DFT results

Ba$_2$Br$_2$MgS$_2$ [I4/mmm, No. 139], ε$_{biax}$ = +3.6% in the (001) plane, all other strains zero
functional: r2SCANh
theoretical band-gap energy: 3.71 eV

CdPb$_4$S$_5$ [R-3m, No. 166]
functional: r²SCAN
formation energy from the elements: -0.67 eV per atom

CCe$_2$N$_2$O$_2$ [P-3m1, No. 164]
functional: SevenNet-0 (machine-learned potential)
cell volume per atom: 15.8 Å^3/atom

C$_{16}$H$_6$N$_4$O$_4$ [P2$_1$, No. 4], under 6 GPa
functional: r2SCAN+D3(BJ)
cell volume per atom: 8.7 Å^3/atom
measured: C16H6N4O4 (P21) at ambient pressure: volume 10.83 Å³/atom (100 K, diffraction)

Hf6ZnAl5 [Cmmm]
functional: r²SCAN
cell volume per atom: 18.4 Å^3/atom

BaFGaO$_4$Sr$_2$ [I4/mcm, No. 140]
functional: PBEsol
electron effective mass: 0.38 mₑ

F$_7$KMn$_2$ [Cmmm, No. 65]
functional: r2SCAN+rVV10
density of states N(E) averaged over approximately E$_F$ ± 0.2 eV: 0.072 states/eV per atom
spin polarization P close to the Fermi level: 100 %
maximum site-projected spin moment: 3.445 μ_B

Fe4Pt2Au3 [Imm2]
functional: EAM (force field)
remark: without LO-TO splitting
highest Γ-point phonon frequency: 252 1/cm

Cd$_2$Hg$_2$S$_7$SeZn$_4$ [Pm, No. 6], shear strain of +4.5% between the [010] and [001] directions
functional: HSE06
theoretical band-gap energy: 1.72 eV

PSb$_2$Te$_3$ [Cm, No. 8], +1% [001] uniaxial strain
functional: PBEsol+D3(BJ)
theoretical band-gap energy: 0.00 eV

AlNiO$_6$Sc$_2$ [R3, No. 146]
functional: SevenNet-l3i5 (machine-learned potential)
lowest ω$_{opt}$(Γ) (< 0 if imaginary): 189.4 1/cm

Cu$_4$Sn$_2$Sr [I4/mcm, No. 140], biaxially strained by +2.4% in the (001) plane
functional: r²SCAN
density of states N(E) averaged over approximately E$_F$ ± 0.4 eV: 0.298 states/eV per atom
average in-plane stress (tensile positive): 3.618 GPa

BiS$_3$ScSe$_2$Sn$_2$ [Cm, No. 8]
functional: PBEsol
density: 5.409 g/cc
average distance from each atom to its closest neighbor: 2.655 angstrom
a-axis lattice constant: 12.71 angstrom
lattice constant b: 5.649 angstrom
lattice constant c: 8.958 angstrom
conventional-cell β: 134.6 deg

As$_2$La$_2$Pd [P6$_3$/mmc, No. 194], biaxially strained by +1% in the (0001) plane
functional: PBEsol
theoretical band-gap energy: 0.00 eV

CuPbSe$_3$Sn [P2$_1$/m, No. 11], in the BaSnCuSe$_3$ lattice
functional: r²SCAN
theoretical band-gap energy: 0.00 eV

ZrRuFeSn [F-43m]
functional: PBEsol
formation energy from the elements: -0.43 eV per atom

B$_4$TaV$_3$ [Pm, No. 6]
functional: r²SCAN
theoretical band-gap energy: 0.00 eV

CdHgOTe [P-4, No. 81]
functional: HSE06
theoretical band-gap energy: 0.00 eV

Hf$_2$Se$_7$TeZr$_2$ [Pm, No. 6], -0.75% [100] uniaxial strain
functional: B3PW91
theoretical band-gap energy: 0.82 eV

CuNiPd$_2$Sn$_4$ [C2/m, No. 12], uniaxially strained by +2.4% along [001], zero transverse strain
functional: r²SCAN
average distance from each atom to its closest neighbor: 2.619 angstrom
d$_{min}$(Pd–first shell): 2.612 angstrom
first-shell Pd bond distance (max.): 2.779 angstrom

LaLu5Ru4Ni2 [I4/mmm]
functional: HSE06
formation energy from the elements: -0.48 eV per atom

C$_7$Si$_9$ [P3m1, No. 156], under 8 GPa
functional: rSCAN
density of states N(E) averaged over approximately E$_F$ ± 0.4 eV: 0.155 states/eV per atom

Zr2CrWTa4C8 [P-1], +3% biaxial strain in the (001) plane
functional: MACE-MPA-0 (machine-learned potential)
strain energy: 37.64 meV per atom
average in-plane stress (tensile positive): 17.12 GPa

CuLi$_8$ [C2/m, No. 12]
functional: MS-B86bl
density of states N(E) averaged over approximately E$_F$ ± 0.2 eV: 0.415 states/eV per atom